trigonal Ge7C (P3m1, no. 156) / revPBE (remark: doubtful: it includes the strain energy of another functional's geometry) / E_form: 0.4 eV/atom
monoclinic Ag-Cu-Al compound Ag2Cu3Al3 (C2/m, no. 12) / r2SCAN meta-GGA / shortest Cu–X distance (X in the first shell): 2.503 Å / maximum distance from Cu to its first-shell neighbors: 3.257 Å
rhombohedral MoSiC2 (R3m, no. 160) / MS2 / computed energy gap: 0.0 eV
hexagonal ZnZr4GeC2 (P-6m2, no. 187) / PW91 / average DOS within approximately ±0.2 eV of the Fermi level: 0.563 states/eV per atom
fluorite-type tin dioxide / DFT (PBEsol) (remark: doubtful) / volume: 11 Å^3/atom; vs lab value: SnO2 (P42/mnm): volume = 11.92 Å³/atom (diffraction)
orthorhombic Hf4CN3 (Pmmm, no. 47), -1.2% [001] uniaxial strain / DFT (PBE) / average DOS within approximately ±0.2 eV of the Fermi level: 0.279 states/eV per atom / strain energy: 2.164 meV/atom / axial stress under uniaxial loading (tensile positive): -4.877 GPa
tetragonal HfTiCN (P4/mmm, no. 123), biaxial ε_∥ = -2%, (001) plane / PET-MAD-S 1.6 (machine-learned potential) / lowest optical phonon frequency at Γ (imaginary shown as negative): 200.5 cm^-1
GaAlP2 (P3m1), +1.5% uniaxial strain along [11-20] / DFT (PBE) (remark: without LO-TO splitting) / highest optical phonon frequency at Γ: 433 cm^-1
trigonal silver aluminum telluride (P-3m1, no. 164), biaxial ε_∥ = +3%, (0001) plane / PET-OMat-S (machine-learned potential) (remark: without LO-TO splitting) / highest optical phonon frequency at Γ: 255 cm^-1
wurtzite magnesium oxide, -1.6% [1-100] uniaxial strain / DFT (PBEsol) / cell length a: 3.264 Å / unit-cell parameter c: 5.068 Å / mass density: 2.835 g/cc / mean nearest-neighbour distance: 1.969 Å / shortest O–X distance (X in the first shell): 1.969 Å / maximum distance from O to its first-shell neighbors: 1.989 Å; vs lab value: unstrained MgO (periclase, Fm-3m): density = 3.6 g/cm³ (specific gravity)
zinc-blende SiGe / GFN1-xTB (tight binding) / ΔE relative to Pmma: 14.71 meV/atom
W3MoSe8 (P-6m2), +1% uniaxial strain along [11-20] / rev-vdW-DF2 / harmonic mean of the directional hole effective masses: 0.931 m₀ / strain energy: 1.045 meV/atom / axial stress under uniaxial loading (tensile positive): 1.700 GPa
tetragonal Hf-V-Ni compound Hf2VNi (P4/mmm, no. 123) / DFT (PBEsol) / E_form: -0.2 eV/atom
monoclinic TiSc2SiO7 (Cm, no. 8) / RPBE (remark: doubtful: it includes the strain energy of another functional's geometry) / E_form: -3.0 eV/atom
orthorhombic TaSiC2 (Pmm2, no. 25) / PET-OMAD-S (machine-learned potential) / volume: 11 Å^3/atom
calcite-type gallium borate, biaxial ε_∥ = -1.5%, (0001) plane / PBE0@PBE / computed lowest direct bandgap: 6.580 eV
monoclinic W2NbCN2 (C2, no. 5) / DFT (PBEsol) / shortest C–X distance (X in the first shell): 2.181 Å / maximum distance from C to its first-shell neighbors: 2.205 Å
orthorhombic SnRbCsFI5 (Imm2, no. 44) / r2SCAN meta-GGA (remark: doubtful) / harmonic mean of the directional hole effective masses: 0.963 m₀
trigonal barium strontium titanium oxide (BaSr2Ti3O9) (P-3m1, no. 164), biaxial ε_∥ = +1%, (0001) plane / DFT (PBEsol) / harmonic mean of the directional hole effective masses: 1.152 m₀ / strain energy: 2.576 meV/atom / average of the two in-plane principal stresses (tension taken as positive): 3.673 GPa
Ag4Fe2O5 (Fddd) / r2SCAN meta-GGA / magnetization M: 0.0 μB per atom
cubic Y-Ga compound YGa3 (Pm-3m, no. 221) / PET-OMat-S (machine-learned potential) / bulk modulus K: 60 GPa
orthorhombic hafnium titanium nitride (HfTi3N4) (Cmmm, no. 65) / LDA (VWN) / average DOS within approximately ±0.2 eV of the Fermi level: 0.421 states/eV per atom
orthorhombic scandium indium nitride (Sc2InN3) (Immm, no. 71), under 4 GPa / DFT (PBE) / volume: 12 Å^3/atom
Cd2SeTe (C222), C222 order / DFT (PBEsol) / E_form: -0.5 eV/atom
tetragonal lead aluminum zirconium oxide (PbAl2ZrO6) (I-42m, no. 121) / DFT (PBE) / volume: 11 Å^3/atom
Al4Se3S, sheet / r2SCAN meta-GGA / E_vac − E_VBM: 6.1 eV
hexagonal barium titanate (P63/mmc, no. 194) / DFT (PBEsol) / mass density: 5.759 g/cc / mean nearest-neighbour distance: 2.148 Å / cell length a: 5.737 Å / unit-cell parameter c: 9.436 Å / mean bond length between the Ti site and its 6 nearest neighbours: 1.969 Å; vs lab value: BaTiO3 (P4mm): density = 6.02 g/cm³ (300 K)
tetragonal vanadium pentoxide (I4/mmm, no. 139), under 16 GPa / PBE+D2 / computed energy gap: 0.0 eV; vs lab value: V2O5 (Pmmn): band gap = 2.17 eV (n-type, bulk oxide)
rutile-type iridium oxide / rev-vdW-DF2 / volume: 11 Å^3/atom; vs lab value: volume = 10.68 Å³/atom (diffraction)
Na3OCl (Pm-3m) / DFT-LDA / volume: 17 Å^3/atom; vs lab value: volume = 18.18 Å³/atom (diffraction)
1T-PtSe2 (P-3m1), -1.2% biaxial strain in the (0001) plane / PBE+D3(BJ) / cell length a: 3.726 Å / unit-cell parameter c: 4.887 Å / mass density: 9.975 g/cc / mean nearest-neighbour distance: 2.518 Å / shortest Pt–X distance (X in the first shell): 2.518 Å / maximum distance from Pt to its first-shell neighbors: 2.518 Å; vs lab value: unstrained PtSe2 (CdI2 type, P-3m1): a = 3.732, c = 5.072 Å; unstrained PtSe2 (P-3m1): density = 9.53 g/cm³
GeSi4C (Imm2) / DFT (PBEsol) / average DOS within approximately ±0.2 eV of the Fermi level: 0.077 states/eV per atom